Q: What does r2SCAN give for Ba4Bi2S (I4/mmm) (at 1.5 GPa) (remark: doubtful: two programs disagree under PBEsol)?
A: The electron effective mass is 0.28 m_e.

Task: estimate the PBEsol result for U2Ni3Al (P63/mmc) (+0.8% uniaxial strain along [11-20]).
Answer: magnetic moment 0.35 Bohr magnetons per atom

Task: estimate the PET-MAD-S 1.6 (machine-learned potential) result for Pt3PdIn2 (P4/mmm) (remark: doubtful: the cell is unstable against strain in DFT).
Answer: elastic tensor component C44 58.58 GPa and Poisson's ratio (Voigt–Reuss–Hill average) 0.378

Q: What does PET-OMAD-S (machine-learned potential) give for TaAs2 (C2/m) (under uniaxial strain of -3% in the [010] direction)?
A: The strain energy E_s is 7.442 meV atom⁻¹ and the uniaxial tensile stress (negative in compression) is -4.551 GPa.

Q: What does rev-vdW-DF2 give for SmSI (R-3m)?
A: The largest local spin magnetic moment μ_spin is 5.195 Bohr magnetons.

Q: What does MACE-MPA-0 (machine-learned potential) give for VNiSi (Pnma) (+1.2% uniaxial strain along [001])?
A: The V/N is 12.2 Å³/atom.

Task: estimate the HSE06 result for ordered Hf0.25Ti0.75O2 (R-3m).
Answer: computed min. direct gap 3.107 eV

Task: estimate the HSE06 result for B1 TlCl (biaxially strained by -1% in the (110) plane).
Answer: lowest zone-center optical phonon frequency (negative if imaginary) 62.38 cm⁻¹

Task: estimate the mBEEF result for PbCrS2 (P4/nmm).
Answer: computed VBM–CBM gap 0.00 eV

Task: estimate the SOGGA result for Zr2Pt3 (Cmcm).
Answer: density of states within about 0.2 eV of the Fermi energy 0.510 states/eV per atom

As measured, unstrained NbCo2Al (Fm-3m) has an ordered moment of 0.67 μB (for Co).
Task: estimate the vdW-DF2 result for Heusler NbCo2Al (under uniaxial strain of -0.5% in the [001] direction).
Answer: density of states within about 0.2 eV of the Fermi energy 0.295 states/eV per atom, mean magnitude of the group velocity on the Fermi surface 3.522 10⁵ m/s, spin polarisation near the Fermi level 88.49 %, largest local spin magnetic moment μ_spin 1.018 Bohr magnetons, strain energy E_s 0.193 meV atom⁻¹ and uniaxial tensile stress (negative in compression) -0.820 GPa

Q: What does PBEsol give for GeBi2Se4 (R-3m) (biaxially strained by -1.6% in the (0001) plane)?
A: The computed VBM–CBM gap is 0.00 eV.

Task: estimate the r²SCAN+D3(BJ)-ATM result for Sn2ZrO4 (P42/mbc).
Answer: V/N 17.2 Å³/atom

Task: estimate the r2SCAN result for Hf6ZrTiO2 (P4/mmm).
Answer: theoretical density 11.55 g/cm3, average distance from each atom to its closest neighbor 2.413 angstrom, cell parameter a 4.465 angstrom, unit-cell edge length c 8.955 angstrom and ⟨d_NN⟩ (O site, 6-fold coordination) 2.235 angstrom

Q: What does LDA give for Ba2IrAu (R3m) (+2.4% biaxial strain in the (0001) plane)?
A: The V/N is 35.1 Å³/atom.

Task: estimate the PBEsol result for HfRh5 (Cmmm) (-1% biaxial strain in the (001) plane).
Answer: density of states within about 0.2 eV of the Fermi energy 1.130 states/eV per atom, strain energy E_s 3.534 meV atom⁻¹ and mean biaxial stress (tension positive) -4.046 GPa

Task: estimate the PBEsol result for Ti3Se4 (C2/m) (at 2 GPa).
Answer: cell parameter a 13.26 angstrom, b-axis lattice constant 3.443 angstrom, unit-cell edge length c 6.343 angstrom, theoretical density 5.954 g/cm3, average distance from each atom to its closest neighbor 2.528 angstrom and smallest first-neighbour distance of titanium 2.510 angstrom

Task: estimate the RPA@r²SCAN result for AsSb (Fm-3m).
Answer: formation energy per atom 0.10 eV/atom

Q: What does EAM (force field) give for TiAu4 (I4/m) (+0.5% uniaxial strain along [100])?
A: The V/N is 17.4 Å³/atom.

In the lab, unstrained SeO2 (P42/mbc) shows a refractive index of 1.76 (at 589 nm).
Task: estimate the HSE06+D3(BJ) result for downeyite (SeO2) (+2.25% [110]/[001] shear strain).
Answer: onset of the high-absorption region (α ≥ 10/μm) 5.448 eV, reflectance R at λ = 589 nm 11.32 %, RI at 589 nm 2.014, extinction coefficient k at 589 nm 0.000, RI at 193 nm 2.765 and extinction coefficient k at 193 nm 1.185

Q: What does LDA give for SnGeO3 (P-31m)?
A: The formation energy per atom is -1.56 eV/atom.

Q: What does MACE-MPA-0 (machine-learned potential) give for NbRh5 (Cmmm)?
A: The arithmetic mean of the Voigt and Reuss shear moduli is 124.5 GPa, the aggregate Young's modulus Y (VRH) is 321.3 GPa, the Poisson's ratio (Voigt–Reuss–Hill average) is 0.290, the polycrystalline longitudinal sound velocity is 6.077 km/s, the shear sound speed (polycrystalline) is 3.303 km/s and the θ_D from elastic constants is 447.5 K.

Q: What does HSE06 give for Li3PSe4 (Pmn21) (biaxially strained by -2.4% in the (010) plane)?
A: The computed VBM–CBM gap is 2.91 eV.

Q: What does SOGGA give for NiSeTe (P213) (at 7.5 GPa)?
A: The V/N is 17.3 Å³/atom.